First-principles data

We ran DFT (PBEsol) on C2Ca (space group I4/mmm, tetragonal) (-3.6% biaxial strain in the (110) plane) and found that its lattice strain Δd/d_0 of the (110) planes is 1.244 %.
When In5Al2N3P4 (space group R3m) is calculated with r2SCAN meta-GGA, the formation energy from the elements is -0.25 eV/atom.
When bct-BN is calculated with r2SCAN meta-GGA, the mean atomic volume is 6.2 Å^3/atom. In the lab, BN (F-43m) shows a volume of 5.91 Å³/atom (diffraction).
When Co2Mo3Nb4 (space group P-3m1, trigonal) is calculated with r2SCAN+rVV10, the near-Fermi-level density of states (DOS, window half-width ≈ 0.2 eV) is 0.776 states/eV per atom, the spin polarization near E_F is 37.65 % and the highest spin magnetic moment among all atomic sites is 1.637 Bohr magnetons.
When Mo4TaW4 (space group I4/mmm, tetragonal) is calculated with HISS, the near-Fermi-level density of states (DOS, window half-width ≈ 0.2 eV) is 0.326 states/eV per atom.
When MoS2Te2Ti (space group P-6m2, hexagonal) is calculated with DFT-LDA, the formation energy from the elements is -0.82 eV/atom.
When Cd3HgS4 (space group Pmm2) is calculated with GW (G0W0@HSE06), the computed VBM–CBM gap is 1.82 eV.
When AlGeHf (space group Cmcm, orthorhombic) (+1.5% biaxial strain in the (001) plane) is calculated with DFT-LDA, the mean atomic volume is 17.4 Å^3/atom.
We ran DFT (PBEsol) on CN2Na2 (space group C2/m, monoclinic) (-1% biaxial strain in the (001) plane) and found that its computed VBM–CBM gap is 3.12 eV.
When InMg5 (space group Amm2, orthorhombic) is calculated with HSEsol, the computed VBM–CBM gap is 0.00 eV.
When MgTi3Fe8 (space group R3m) is calculated with MACE-MPA-0 (machine-learned potential), the K_0 is 153 GPa.
When BaPtZn3 (space group Pm-3m, cubic) is calculated with HSE06 hybrid DFT, the near-Fermi-level density of states (DOS, window half-width ≈ 0.2 eV) is 0.309 states/eV per atom, the Voigt–Reuss–Hill shear modulus is 26.07 GPa, the Hill-averaged Young's modulus is 69.10 GPa, the elastic stiffness coefficient c11 is 179.8 GPa, the elastic stiffness coefficient c12 is 8.93 GPa and the elastic stiffness coefficient c44 is 8.30 GPa.
When Ge2NiPtSc (space group I-4m2, tetragonal) is calculated with SevenNet-0 (machine-learned potential), the formation energy from the elements is -0.65 eV/atom.
We ran r2SCAN meta-GGA on AsMnORh (space group Pmmn, orthorhombic) (spins parallel) and found that its near-Fermi-level density of states (DOS, window half-width ≈ 0.4 eV) is 0.260 states/eV per atom and its highest spin magnetic moment among all atomic sites is 4.245 Bohr magnetons.
When AsIn4P3S8Se8 (space group C2, monoclinic) is calculated with PET-OMat-S (machine-learned potential), the formation energy from the elements is -0.29 eV/atom.
We ran DFT (PBEsol) on Ba2Bi2Mg (space group Cmc2_1, orthorhombic) (-1.6% uniaxial strain along [010]) and found that its hole effective mass (harmonic mean over directions) is 0.203 m₀, its E_strain is 1.117 meV per atom and its uniaxial stress σ (positive in tension) is -0.536 GPa.
When ordered AlSe0.25S0.75 (space group Cm, monoclinic) is calculated with r2SCAN0, the computed VBM–CBM gap is 2.88 eV.
When Al2C2NbZr3 (space group P3m1, trigonal) is calculated with DFT (PBEsol), the frequency of the lowest Γ-point optical mode (negative values denote imaginary frequencies) is 73.03 cm^-1.
We ran r2SCAN meta-GGA on Cd3HgS2Te2 (space group Pmm2) and found that its K_0 is 49 GPa.
When L12 AlCu3 is calculated with DFT (PBEsol), the K_0 is 150 GPa.
When ordered Mg2PdGa0.5Al0.5 (space group P-6m2, hexagonal) is calculated with DFT (PBEsol), the mean atomic volume is 17.7 Å^3/atom.
We ran PBEsol+DMFT on Cr3Ge (space group Fm-3m, cubic) (+1% biaxial strain in the (111) plane, other dimensions held) and found that its computed VBM–CBM gap is 0.00 eV. Measurements on unstrained Cr3Ge (A15, Pm-3n) find a band gap of 0 eV (a metal, no gap).
We ran DFT (PBEsol) on AuCs3Ge4 (space group Pmmn, orthorhombic) (-1.5% uniaxial strain along [010]) and found that its electron effective mass m* is 0.90 m₀.
We ran AM05 on BaCdAu2As2 (space group P-3m1) and found that its formation energy from the elements is -0.48 eV/atom.